DFT results

compound	symmetry	method	result	observed
Rb2TcI2Cl4	I4/mmm	r²SCAN+rVV10 shifted to the HSE06 gap	ordinary-ray index of refraction at a wavelength of 589 nm 2.12; refractive index n_c at 589 nm 2.47	-
Cu2NiSiO5	C2/m	r²SCAN+U	effective mass of electrons 14.00 m_0	-
Y2Ni3Ge	R-3m	r²SCAN	main component V_zz of the EFG tensor at Y 0.68 ×10²¹ V/m²; η_Q(Y) 0.00; main component V_zz of the EFG tensor at Ni -1.39 ×10²¹ V/m²; η_Q(Ni) 0.87; abs(C_Q) for Ni 5.46 MHz; highest zero-field quadrupole resonance frequency of the Ni nuclei 3.05 MHz	-
natroxalate (Na2C2O4)	-	r²SCAN shifted to the HSE06 gap	index of refraction at 19° to the a-axis for a wavelength of 589 nm 1.44; principal refractive index at 589 nm (axis inclined 21° to c) 1.56; index of refraction for b-polarized light (589 nm) 1.70	refractive index 1.415 (at 589 nm, least principal value)
K2AcNp3O12	R-3m	r²SCAN	ΔH_f -2.93 eV per atom	-
La3ScSe6	Cmc21	r²SCAN+rVV10	energy spacing of the two uppermost valence bands 0.00 eV	-
Bi6SeO12	R-3	HSE06	computed minimum direct band gap 3.25 eV; computed SOC-corrected band gap 2.87 eV; computed SOC-corrected minimum direct gap 3.10 eV	-
Ca3Fe2W2O12	Pm	r²SCAN+U	electron effective mass m_n* (density of states) 5.3 m_0; effective density of states in the conduction band at 300 K 3.1e+20 cm⁻³; ΔE to next CB (same spin) 0.02 eV; hole effective mass m_h* 3.6 m_0; hole density-of-states effective mass 6.0 m_0; VB effective density of states at 300 K 3.7e+20 cm⁻³	-
Ti4AuAlC2	P-6m2	r²SCAN	plasma frequency 3.27 eV; root-mean-square Fermi velocity 3.22 ×10⁵ m/s; interconnect figure of merit ρλ 16.1 ×10⁻¹⁶ Ω m²; minimum plasma energy ħω_p 2.53 eV; highest plasma frequency ω_p in any direction 3.59 eV; figure of merit ρλ along the optimal transport axis 13.7 ×10⁻¹⁶ Ω m²	-
TbZn2PN4	I-42m	r²SCAN shifted to the HSE06 gap	ordinary-ray index of refraction at a wavelength of 589 nm 2.46; refractive index n_c at 589 nm 2.35	-
Sc3GeN	P4/mbm	r²SCAN	modulus of rigidity 73.2 GPa; Young's modulus 183 GPa; Poisson ratio 0.25; density 4.45 g cm⁻³; hydrostatic bulk modulus 121 GPa; universal anisotropy 0.02	-
Ca2Pd3Ge4Si	P-4m2	r²SCAN	Ca-3d N(E_F) per eV per Ca atom 0.27; Pd-4d N(E_F) per eV per Pd atom 0.23; Ge-4s N(E_F) per eV per Ge atom 0.051; Ge-4p N(E_F) per eV per Ge atom 0.42; Si-3p N(E_F) per eV per Si atom 0.14	-
Ca3Ag3Au2	P-62m	r²SCAN	plasma frequency 4.58 eV; root-mean-square Fermi velocity 7.48 ×10⁵ m/s; interconnect figure of merit ρλ 18.6 ×10⁻¹⁶ Ω m²; minimum plasma energy ħω_p 4.30 eV; highest plasma frequency ω_p in any direction 4.71 eV; figure of merit ρλ along the optimal transport axis 17.3 ×10⁻¹⁶ Ω m²	-
BaUI6	Cc	r²SCAN+rVV10	VB effective density of states at 300 K 7.1e+20 cm⁻³; valence-band separation E_v1 − E_v2 within the VBM spin channel 0.00 eV; depth of the opposite-spin valence-band top below the VBM 0.55 eV	-
FeHP2O7	P21/c	r²SCAN+U	main component V_zz of the EFG tensor at Fe -4.00 ×10²¹ V/m²; η_Q(Fe) 0.27; main component V_zz of the EFG tensor at H 2.90 ×10²¹ V/m²; η_Q(H) 0.07; abs(C_Q) for H 0.200 MHz; highest zero-field quadrupole resonance frequency of the H nuclei 0.154 MHz	-
C10H18MnN4O10	C2/m	r²SCAN+U+rVV10	C 2p orbital occupancy per atom 2.3; carbon 2p band centre (filled states only, valence band top at zero) -5.97 eV; O 2p orbital occupancy per atom 4.9; oxygen 2p band centre (filled states only, valence band top at zero) -4.85 eV	-
Ba5InGa5	P-6m2	r²SCAN	unscreened free-electron (Drude) plasma energy 2.02 eV; lowest plasmon energy 9.93 eV; solar absorptance of an opaque sample 49 %; fraction of daylight transmitted by a 10-nm-thick film 28 %; spectral width of the hyperbolic regime 0.00 eV; mean imaginary dielectric constant ε₂ due to interband transitions at wavelengths of 800 to 2500 nm 25	-
La2AsN	P2/c	r²SCAN+rVV10	46 component of the elastic stiffness tensor in Voigt notation 1.6 GPa	-
TiCl3	P31	r²SCAN+U+rVV10	energy above the ground-state hull 0.0 meV per atom; density 2.64 g cm⁻³	TiCl3 (phase not stated): density 2.6 g/cm³
Ba8Rh3Pt	R-3m	r²SCAN+rVV10	mean Bader atomic volume of barium 41.5 Å3; mean Bader atomic volume of rhodium 40.9 Å3; mean Bader atomic volume of platinum 42.3 Å3	-
Ca2TiRh4As3	P-4m2	r²SCAN	unscreened free-electron (Drude) plasma energy 2.68 eV; minimum unscreened plasma energy over polarizations 2.08 eV; lowest plasmon energy 15.77 eV; solar absorptance of an opaque sample 50 %; fraction of daylight transmitted by a 10-nm-thick film 28 %; spectral width of the hyperbolic regime 0.00 eV	-
Sc5ON4	Immm	r²SCAN	reflectance at 450 nm 20 %; reflectance at 550 nm 10 %; reflectance at 633 nm 3 %; reflectance at 650 nm 2 %	-
CaMgP2O7	P-1	r²SCAN shifted to the HSE06 gap	optical absorption edge at 1 μm⁻¹ (direct transitions only) 8.05 eV; computed absorption onset relative to the band gap 0.84 eV; optical absorption edge at 10 μm⁻¹ (direct transitions only) 8.98 eV; direct optical absorption coefficient α at λ = 589 nm 0.00 per μm; ideal solar conversion efficiency of a 0.5 micron thick PV cell without phonon-assisted absorption 0.0 %	-
La7In	Fm-3m	r²SCAN	ΔH_f -0.15 eV per atom	-